{"formula": "1T-TiSe2", "sg": "P-3m1", "xc": "PET-MAD-S 1.6 (machine-learned potential)", "remark": "doubtful: it includes the strain energy of another functional's geometry", "formation energy [eV per atom]": -1.31}
{"formula": "hexagonal CsZrI3", "sg": "P63/mmc", "case": "same cell size and shape as CsTiI3", "xc": "r²SCAN", "density of states within about 0.2 eV of the Fermi level [states/eV per atom]": 0.613}
{"formula": "rhombohedral Na2PdBr6", "sg": "R-3", "xc": "rev-vdW-DF2", "shear modulus (Hill average) [GPa]": 8.15, "Young's modulus (Hill average) [GPa]": 21.05, "elastic constant C11 [GPa]": 32.73, "elastic constant C12 [GPa]": 12.97, "elastic constant C13 [GPa]": 11.30}
{"formula": "tetragonal ordered Mg2Ga0.5In2.5", "sg": "P4/mmm", "xc": "SevenNet-0 (machine-learned potential)", "bulk modulus [GPa]": 40}
{"formula": "cubic MgLa3Ru", "sg": "Pm-3m", "case": "(001) plane strained biaxially by +0.5%", "xc": "r²SCAN", "density [g/cm³]": 5.289, "mean distance to the nearest neighbour [Å]": 2.996, "shortest distance from Mg to its first shell of neighbours [Å]": 3.913, "longest distance from Mg to its first shell of neighbours [Å]": 3.930, "strain normal to the (001) plane [%]": -0.353}
{"formula": "corundum-type V2O3", "sg": "R-3c", "case": "+0.5% biaxial strain in the (11-20) plane", "xc": "PBEsol+DMFT", "theoretical band gap [eV]": 0.00, "experimental value": "unstrained V2O3 (phase not stated): band gap 0.6 eV (approximate, insulating phase below about 150 K)"}
{"formula": "monoclinic Sn6S2PoTe3", "sg": "C2/m", "case": "+0.75% [010] uniaxial strain", "xc": "r²SCAN", "longest distance from Po to its first shell of neighbours [Å]": 3.203}
{"formula": "monoclinic AgInSn", "sg": "C2/m", "case": "-1% [001] uniaxial strain", "xc": "r²SCAN", "density of states within about 0.2 eV of the Fermi level [states/eV per atom]": 0.435}
{"formula": "trigonal ordered Hf0.2Ti0.8S2", "sg": "P-3m1", "case": "(0001) plane strained biaxially by -1.5%", "xc": "vdW-DF-cx", "density of states within about 0.4 eV of the Fermi level [states/eV per atom]": 0.206}
{"formula": "triclinic C4H6O2S2", "sg": "P-1", "case": "P = 4.5 GPa", "xc": "PET-MAD-S 1.6+D3(BJ) (machine-learned potential)", "volume [Å³ per atom]": 8.7, "experimental value": "C4H6O2S2 (P-1) at ambient pressure: volume 10.92 Å³/atom (153 K, diffraction)"}
{"formula": "rhombohedral MgNb2C", "sg": "R3m", "xc": "WC", "volume [Å³ per atom]": 15.8}
{"formula": "orthorhombic MgV2O5", "sg": "Cmcm", "xc": "GGA-PBEsol", "theoretical band gap [eV]": 0.55}
{"formula": "hexagonal ZnAgSb", "sg": "P63mc", "xc": "SevenNet-0 (machine-learned potential)", "remark": "doubtful: it relaxed to a cell whose proportions differ from the given one's by over 8%; without LO-TO splitting", "highest zone-center phonon [cm⁻¹]": 140}
{"formula": "orthorhombic TiNb5Ga2C2", "sg": "Amm2", "xc": "r²SCAN", "formation energy [eV per atom]": -0.64}
{"formula": "tetragonal Lu4FeZn3", "sg": "P4/mmm", "case": "same cell size and shape as Sc4FeZn3", "xc": "GGA-PBEsol", "bulk modulus [GPa]": 129}
{"formula": "monoclinic ordered La4YSbSe0.5S1.5", "sg": "C2/m", "xc": "PET-OMat-S (machine-learned potential)", "bulk modulus [GPa]": 49}
{"formula": "hexagonal Ti4GeC2P", "sg": "P-6m2", "case": "+0.5% [11-20] uniaxial strain", "xc": "r²SCAN", "density of states within about 0.2 eV of the Fermi level [states/eV per atom]": 0.380, "energy relative to the unstrained cell [meV/atom]": 0.280, "uniaxial stress, positive in tension [GPa]": 1.350}
{"formula": "pyrochlore scandium disilicate", "xc": "optPBE-vdW", "theoretical smallest direct gap [eV]": 3.870}
{"formula": "orthorhombic zirconium pentatelluride (ZrTe5)", "sg": "Cmcm", "case": "-1.5% [001] uniaxial strain", "xc": "DFT-LDA", "volume [Å³ per atom]": 31.8}
{"formula": "monoclinic bismuth disulfide (BiS2)", "sg": "C2/m", "xc": "GGA-PBEsol", "hole mass (harmonic mean over directions) [m_e]": 0.298}
{"formula": "tetragonal LaAuAg", "sg": "I4mm", "xc": "r²SCAN", "formation energy [eV per atom]": -0.57}
{"formula": "Fe2Al3Si", "sg": "Fd-3m", "xc": "r²SCAN", "volume [Å³ per atom]": 12.6}
{"formula": "hexagonal calcium oxide (CaO)", "sg": "P63mc", "xc": "GGA-PBEsol", "volume [Å³ per atom]": 17.4, "experimental value": "CaO (Fm-3m): volume 13.92 Å³/atom (300 K, diffraction)"}
{"formula": "ThCuPO", "sg": "P4/nmm", "case": "+1% biaxial strain in the (110) plane", "xc": "GGA-PBEsol", "density of states within about 0.2 eV of the Fermi level [states/eV per atom]": 0.057, "energy relative to the unstrained cell [meV/atom]": 2.320, "mean in-plane stress, positive in tension [GPa]": 2.529}